C3HF6KO4S2 (C2/c): theory against experiment

### Volume
| source | value | notes |
|---|---|---|
| r2SCAN+rVV10 | 13.02 Å³/atom | calculated |
| experiment | 14.00 Å³/atom | 294 K, diffraction |